Computed values

With HSE06, we obtain for Hf2S5SeZr (space group Cm) a calculated VBM–CBM gap of 1.59 eV.
Calculations on Ca5B3O9F (space group Cm) (+1.5% uniaxial strain along [010], other dimensions held) with DD-r2SCANH yield a calculated VBM–CBM gap of 8.02 eV.
With rSCAN, we obtain for BaH3Sc3Sn3Sr2 (space group R32) a calculated VBM–CBM gap of 0.00 eV.
Calculations on HI2K (space group I4/mcm) with WC yield a calculated VBM–CBM gap of 3.73 eV.
With AM05+SOC, we obtain for L12 Ni3Fe (space group Pm-3m) a calculated VBM–CBM gap of 0.00 eV.
Calculations on Cd2MgSe2Te (space group Cm) with WC yield a calculated VBM–CBM gap of 0.95 eV.
Calculations on Mg2TiZn6 (space group P6/mmm) with HISS yield a calculated VBM–CBM gap of 0.00 eV.
With DD-r2SCANH, we obtain for BiCuO8W2 (space group P1) ((001) biaxial strain, ε = +1%) a calculated VBM–CBM gap of 2.50 eV. When unstrained BiCuO8W2 (P1) is measured, the band gap is 1.97 eV (powder, band-edge photoluminescence).
With HSE06, we obtain for Al3Zr4 (space group P6/mmm) a calculated VBM–CBM gap of 0.00 eV. Measurements on Al3Zr4 (P6/mmm) find a band gap of 0 eV (metallic, no gap).
With HSE06, we obtain for AuGaS2 (space group P42/m) (on the lattice of AuAlS2) a calculated VBM–CBM gap of 3.71 eV.
Calculations on N3NbVZr (space group P3m1) (cell parameters taken from ZrTiNbN3) with HSE06 yield a calculated VBM–CBM gap of 0.00 eV.
Calculations on SrCu2Se2 (space group P-3m1) with evGW0@PBEsol yield a calculated VBM–CBM gap of 1.11 eV.
Calculations on kesterite-type Cu2GeTe4Zn ((001) biaxial strain, ε = -0.5%) with LDA yield a calculated VBM–CBM gap of 0.00 eV.
With PBEsol0, we obtain for BiMgRb (space group P4/nmm) a calculated VBM–CBM gap of 1.48 eV.
With PBE0-1/3, we obtain for CdZnSn2As4 (space group I-4) (at 3 GPa) a calculated VBM–CBM gap of 1.84 eV.
Calculations on MnNa2SnTe4 (space group P-4) with GW (G₀W₀@r2SCAN) yield a calculated VBM–CBM gap of 1.62 eV.
With SCAN+rVV10, we obtain for PtCuGa2 (space group I-4m2) a calculated VBM–CBM gap of 0.00 eV.
Calculations on AgAs2Ga3Te2 (space group P-4m2) with HSE06 yield a calculated VBM–CBM gap of 0.67 eV.
Calculations on Ag2Ga2SSe3 (space group C2) with DD-r2SCANH yield a calculated VBM–CBM gap of 1.80 eV.
Calculations on N4PtSi4Zn (space group P42/mcm) with vdW-DF-cx yield a calculated VBM–CBM gap of 1.50 eV.
Calculations on AgGaSeTe (space group I212121) with r2SCANh yield a calculated VBM–CBM gap of 1.31 eV.
Calculations on K2VI3F (space group Immm) with HSEsol yield a calculated VBM–CBM gap of 2.54 eV.
Calculations on BeMgSe2 (space group I-42d) with r2SCANh yield a calculated VBM–CBM gap of 3.79 eV.
With evGW@r2SCAN, we obtain for BrH4ILi2O2 (space group Pmm2) (under uniaxial strain of -1% in the [001] direction) a calculated VBM–CBM gap of 7.27 eV.
Calculations on AgAlS2 (space group P3m1) ((11-20) plane strained biaxially by +1.5%, remaining dimensions unchanged) with PBEsol yield a calculated VBM–CBM gap of 1.63 eV. In the lab, AgAlS2 (I-42d) shows a band gap of 3.19 eV (the energy of the direct band-edge exciton, at 300 K, by thermoreflectance spectroscopy, on a single crystal).
With r2SCAN, we obtain for Ge3O4Sn (space group R3) a calculated VBM–CBM gap of 2.10 eV.
With r2SCAN+SOC, we obtain for Al2SSe3Tl2 (space group P3m1) ((0001) biaxial strain, ε = -1%) a calculated VBM–CBM gap of 0.00 eV.
Calculations on rhombohedral BiAlO3 (space group R3c) (+2.25% shear strain between [1-100] and [11-20]) with PBEsol yield a calculated VBM–CBM gap of 2.71 eV.
Calculations on HfSe6SnTi (space group Cm) with rVV10 (remark: doubtful: the gap is so narrow that the bands may be crossed or inverted) yield a calculated VBM–CBM gap of 0.05 eV.
Calculations on BrGaHg (space group P3m1) (cell parameters taken from HgGaCl) with LDA (VWN) yield a calculated VBM–CBM gap of 0.00 eV.
With HSE06, we obtain for CuInLa2Si2 (space group P-6m2) (cell parameters taken from La2AgCuSi2) a calculated VBM–CBM gap of 0.00 eV.
With HSE12+SOC, we obtain for η-AuSn4 (space group Ccce) (+1.6% axial strain along [001] at fixed cross-section) a calculated VBM–CBM gap of 0.00 eV.